First-principles data

Formula & Space group & System & Theory & Remark & Result & expt. \\
\hline
Co$_4$NbMn & Pmma & superlattice with a 2 + 2 repeat & r²SCAN & - & electronic density of states near the Fermi level (within about 0.4 eV) 0.894 states/eV per atom; spin polarisation of the electronic states near the Fermi level -40.59 %; max. atomic spin moment m$_s$ 3.753 μB & - \\
Hg$_2$Ge$_2$SeS & P2$_1$/m & superlattice with a 2 + 2 repeat & PET-OMAD-S+D3(BJ) (machine-learned potential) & - & E$_f$ -0.2 eV atom⁻¹ & - \\
Sc$_2$SeSF$_2$ & Pmm2 & superlattice with a 3 + 3 repeat & HISS+SOC & - & harmonic mean of the directional hole effective masses 0.489 m_0 & - \\
Ir$_4$W & I4/m & - & r²SCAN-L & - & electronic density of states near the Fermi level (within about 0.4 eV) 0.874 states/eV per atom & - \\
silver indium diselenide (AgInSe$_2$) & Pmn2$_1$ & - & HSE06 & - & computed E$_{gap}$ 0.0 eV & AgInSe2 (I-42d): band gap 1.19 eV (optical transmission edge) \\
BaSrNi2Sn2 & P21/m & 2 + 2 superlattice & r²SCAN & - & electronic density of states near the Fermi level (within about 0.4 eV) 0.538 states/eV per atom & - \\
Ba2Ag4Zn2SiGe & Pmm2 & 1 + 1 superlattice & r²SCAN & - & mass density 6.807 g/cm³; mean NN distance 2.800 Å; lattice parameter a 4.558 Å; b lattice parameter 4.642 Å; c lattice constant 10.81 Å; average nearest-neighbor distance around Si (CN = 4) 2.654 Å & - \\
Sn4SSe3 & Pm & - & rev-vdW-DF2 & - & cell volume per atom 27 Å3/atom & - \\
dysprosium vanadate (DyVO$_4$) & I4$_1$/amd & - & PBEsol & - & E$_f$ -3.0 eV atom⁻¹ & - \\
AuNi$_3$ & C2/m & - & r²SCAN & - & electronic density of states near the Fermi level (within about 0.4 eV) 1.099 states/eV per atom; spin polarisation of the electronic states near the Fermi level -71.85 %; max. atomic spin moment m$_s$ 0.711 μB & - \\
osbornite (titanium mononitride) & - & - & PBEsol+DMFT & - & computed E$_{gap}$ 0.0 eV & band gap 0 eV (rock-salt (B1), a metal, no gap) \\
LiLa2AuO2TeS & Pmm2 & 1 + 1 superlattice & MACE-MPA-0+D3(BJ) (machine-learned potential) & - & B$_0$ 67 GPa & - \\
InAuGeSe$_2$S$_2$ & P$\bar{4}$ & superlattice with a 2 + 2 repeat & r²SCAN & doubtful & harmonic mean of the directional hole effective masses 1.082 m_0 & - \\
CuZrSiP & P4/nmm & - & HSE06 & doubtful: it includes the strain energy of another functional's geometry & E$_f$ -0.8 eV atom⁻¹ & - \\
TiPtNiCd & I-4m2 & - & LDA & doubtful: it includes the strain energy of another functional's geometry & E$_f$ -0.5 eV atom⁻¹ & - \\
Cd$_3$Nb & Pm$\bar{3}$m & - & r²SCAN & - & mass density 9.145 g/cm³; mean NN distance 3.023 Å; lattice parameter a 4.275 Å; average nearest-neighbor distance around Cd (CN = 12) 3.023 Å & a = 4.215 Å (ordered Cu3Au type) \\
Ba$_4$Sb$_2$Sn$_2$AsP & Pm & superlattice with a 1 + 1 repeat & PBEsol & - & cell volume per atom 37 Å3/atom & - \\
Bi$_2$Pb$_2$S$_5$ & - & freestanding sheet & HSE06 & - & ionization potential 6.6 eV & - \\
ZnHfO3 & R3c & - & optB88-vdW & - & harmonic mean of the directional hole effective masses 2.396 m_0 & - \\
tetragonal scheelite BVO & - & - & PBEsol & - & median optical excitation energy 5.378 eV & - \\
RbCN & R3m & - & SevenNet-l3i5 (machine-learned potential) & - & E$_f$ -0.3 eV atom⁻¹ & RbCN (Fm-3m): formation enthalpy -117 kJ/mol (298.15 K) \\
Sc$_2$AsBi & R$\bar{3}$m & - & PET-OMat-S (machine-learned potential) & - & E$_f$ -1.0 eV atom⁻¹ & - \\
Sc2Ag2Cu2InGa & P-4m2 & 3 + 3 superlattice & HSE06 & - & E$_f$ -0.3 eV atom⁻¹ & - \\
Rb2AgCuTe2 & P-6m2 & - & HSE06 & - & cell volume per atom 33 Å3/atom & - \\
GaLiCo$_4$Ge$_2$ & P4/nmm & superlattice with a 2 + 2 repeat & PBEsol+SOC & - & net magnetic moment μ 0.1 μ_B/atom & - \\
TaCoPtAl & Pmma & - & v2-sregTM & doubtful: the average over energy may be far from the value at the Fermi level itself, and can even change the other way & electronic density of states near the Fermi level (within about 0.4 eV) 0.766 states/eV per atom & - \\
zinc metastannate (ZnSnO$_3$) & - & freestanding sheet, bilayer, one layer rotated by 180°, O over deeper-lying O & r²SCAN+D3(BJ) & - & lattice parameter a 3.246 Å; mean NN distance 2.014 Å; out-of-plane distance between the outermost atoms 11.41 Å; centre-to-centre interlayer spacing 7.068 Å & - \\
Ni$_6$PtPd & P$\bar{6}$m2 & superlattice with a 1 + 1 repeat & PET-OMat-S (machine-learned potential) & - & B$_0$ 198 GPa & - \\
Ni$_4$Fe$_2$NbTa & Pmma & superlattice with a 2 + 2 repeat & PBEsol & - & net magnetic moment μ 0.2 μ_B/atom & - \\
BiSnTe$_3$ & P2$_1$/m & - & rSCAN & doubtful: it includes the strain energy of another functional's geometry & E$_f$ -0.2 eV atom⁻¹ & - \\
SnZnTe$_2$ & R$\bar{3}$m & superlattice with a 1 + 1 repeat & LDA & - & cell volume per atom 26 Å3/atom & - \\
FePrGe$_3$ & I4mm & - & PBEsol & - & E$_f$ -0.6 eV atom⁻¹ & - \\